First-principles data

According to WC, LaTaO4 (space group I41/a) has a calculated bandgap of 4.60 eV. At the DFT-r2SCAN level, V4TiO8 (space group C2/m) (on the lattice of Al4TiO8) shows a magnetization M of 0.62 μB/atom. At the DFT-r2SCAN level, calcite calcium carbonate (space group R-3c, rhombohedral) (under 5 GPa) shows a ΔV/V of -5.435 %. At the DFT-HSE06 level, Ba1 Cd1 Mg1 (space group P-6m2, hexagonal) (fixed BaMgAg cell) shows a mean density of states in a window of roughly ±0.2 eV centred on EF of 0.883 states/eV per atom and an average Fermi velocity of 4.707 10⁵ m/s. At the DFT-PBEsol level, Co2 Mg1 Ta1 (space group P4/mmm, tetragonal) shows a longitudinal wave speed cL in a polycrystal of 4.804 km s⁻¹, a speed of sound (shear waves, polycrystal) of 2.648 km s⁻¹ and an elastic Debye temperature θD of 365.9 K. According to DFT-r2SCAN, ZnPb2HgS4 (space group P-42m) has an E_form of -0.46 eV atom⁻¹. According to DFT-PBEsol, cadmium polonide (space group F-43m, cubic) has a volume per atom of 37.3 A^3/atom. When CdPo (F-43m) is measured, the volume is 37.01 Å³/atom (diffraction). At the DFT-HSE06 level, Be1 Mg3 Se2 Te2 (space group Pmm2, orthorhombic) shows a min. optical phonon freq. at Γ (imag. as negative) of 42.78 cm-1. At the DFT-HSE06 level, As2O3 (space group P-421c) shows a calculated minimum direct band gap of 4.304 eV. Experimentally, As2O3 (monoclinic, P21/c) has a band gap of 4.0 eV. According to DFT-HSE06, NaCl-type strontia (applied [001]–[110] shear of +1.2%) has a calculated minimum direct band gap of 4.851 eV. Experimentally, unstrained SrO (NaCl structure, Fm-3m) has a smallest direct gap of 5.79 eV (2 K, at X). At the DFT-HSE06 level, As6 Ga5 In3 P2 (space group R3m, rhombohedral) shows a conduction-band effective mass of 0.06 m_0. At the DFT-r2SCAN level, Al1 In1 La2 O2 Sr4 (space group I4/mmm, tetragonal) shows an E_form of -1.42 eV atom⁻¹. At the SevenNet-0+D3(BJ) (machine-learned potential) level, Al1 Ba3 F1 O4 (space group I4/mcm, tetragonal) (remark: without LO-TO splitting) shows a maximum zone-center phonon frequency (no LO-TO splitting) of 664 cm-1. According to DFT-r2SCAN, Be1 S1 Se4 Sn4 (space group R3m, rhombohedral) (fixed BeZn4SSe4 cell) has a min. optical phonon freq. at Γ (imag. as negative) of -76.21 cm-1. At the r²SCAN+SOC level, Ag1 In3 Sb2 Te2 (space group P-4m2, tetragonal) shows a volume per atom of 34.7 A^3/atom. At the DFT-r2SCAN level, Cu5 Sn1 (space group R32, rhombohedral) shows a volume per atom of 13.1 A^3/atom.